Calculated properties

DFT-PBE run on Ni3P in I-4 finished: elastic constant C33 = 273 GPa, elastic constant C44 = 61.0 GPa, elastic constant C66 = 73.8 GPa
DFT-HSE06 run on CaC2-type BaC2 finished: formation energy = 0.03 eV per atom; vs experiment: formation enthalpy = -18 kcal/mol (298 K)
r²SCAN0 run on iron pyrite (FeS2) (remark: of the electrons alone, at long wavelengths) finished: refractive index = 2.85, birefringence = 0.000; vs experiment: refractive index = 3.07
r²SCAN+D4 run on half-Heusler HfCoSb finished: theoretical band gap = 1.31 eV
LAK run on rutile SnO2 in P42/mnm finished: bulk modulus = 201 GPa; vs experiment: bulk modulus = 218 GPa (rutile, K' fixed at 7)
PBE0 run on cubic In2O3 finished: bulk modulus = 173 GPa; vs experiment: bulk modulus = 184 GPa (powder, synchrotron XRD in diamond anvil cell at room temperature)
PBE0 run on paramelaconite (Cu4O3) finished: spin moment of Cu = 0.71 μB; vs experiment: ordered moment = 0.46 μB (for Cu, on Cu²⁺, the only magnetic site, by neutron diffraction, on a natural single crystal)
DD-r²SCANH with spin-orbit coupling run on LiZnN in F-43m, #216, on the r2SCAN structure finished: theoretical least direct gap = 2.13 eV; vs experiment: band gap = 1.91 eV (at an unstated temperature)
vdW-DF2 run on gamma′-Fe4N in Pm-3m, #221 finished: spin moment of Fe = 2.96 μB; vs experiment: ordered moment = 2.98 μB (for Fe, at the cube corner, the larger of two, by neutron diffraction)
vdW-DF-cx run on CsNbB2O6 in Pmn2_1, #31 finished: formation energy = -2.59 eV per atom
BLYP run on Ba6Ge25 in P4_132, #213 finished: volume = 28.6 Å³ per atom
AM05 run on wurtzite CdS finished: volume = 24.9 Å³ per atom; vs experiment: volume = 25.12 Å³/atom (diffraction)
DFT (LDA) run on Fe3Al2Si4 in Cmcm, #63 finished: lattice constant a = 3.599 Å, lattice constant b = 12.006 Å, lattice constant c = 9.899 Å; vs experiment: a = 3.669, b = 12.385, c = 10.147 Å (293 K, diffraction, on the paper's own axes)
DFT-PBEsol run on Cs4Ge(P2Se6)2 in Pca21 (remark: it relaxed far from the starting structure) finished: formation energy = -0.56 eV per atom
BLYP run on BaMnO3 in P63mc (remark: of the electrons alone, at long wavelengths) finished: refractive index = 2.33, birefringence = 0.773
DFT (LDA) run on TaCl3 in C2/m, #12 finished: lattice constant a = 5.986 Å, lattice constant b = 9.597 Å, lattice constant c = 6.208 Å, cell angle β = 105.96 degrees
PBE0 run on cubic perovskite KMnF3 in Pm-3m finished: lattice constant a = 4.208 Å; vs experiment: a = 4.182 Å (cubic perovskite, X-ray diffraction)
optB86b-vdW run on crednerite CuMnO2 finished: spin moment of Mn = 3.09 μB; vs experiment: ordered moment = 3.03 μB (for Mn, roughly, at 4 K, by neutron diffraction, on a powder)
vdW-DF2 run on thiospinel CuRh2S4 finished: volume = 18.9 Å³ per atom; vs experiment: volume = 16.76 Å³/atom (diffraction)
r²SCANh run on C15 HoIr2 finished: lattice constant a = 7.489 Å; vs experiment: a = 7.49 Å (C15 Cu2Mg type)
revPBE run on orthorhombic OsB2 finished: isotropic shear modulus = 165 GPa, isotropic Young's modulus = 420 GPa, isotropic Poisson's ratio = 0.270, elastic constant C11 = 525 GPa, elastic constant C12 = 172 GPa, elastic constant C13 = 122 GPa; vs experiment: Young's modulus = 410 GPa (polycrystal, nanoindentation)
RPBE run on rock-salt CsF in Fm-3m (remark: of the electrons alone, at long wavelengths) finished: refractive index = 1.47, birefringence = 0.000; vs experiment: refractive index = 1.48 (at 390 nm)
PBE+D3 run on rock-salt KCl (remark: of the electrons alone, at long wavelengths) finished: refractive index = 1.53, birefringence = 0.000; vs experiment: refractive index = 1.454 (at 10600 nm)
r²SCAN+D4 run on RbInS2 in C2/c finished: volume = 29.7 Å³ per atom; vs experiment: volume = 29.33 Å³/atom (diffraction)